According to DFT-r2SCAN, intermetallic Mn₃Ni₃Sn₂ (space group Pm) (-1.2% strain applied along the [100] axis) has a net magnetic moment of 0.60 μB/atom. As measured, unstrained Ni1.5Mn1.5Sn (alloy, Fm-3m) has a saturation moment per atom of 1 μB (3 K, SQUID M(H) extrapolated from 7 T to zero field).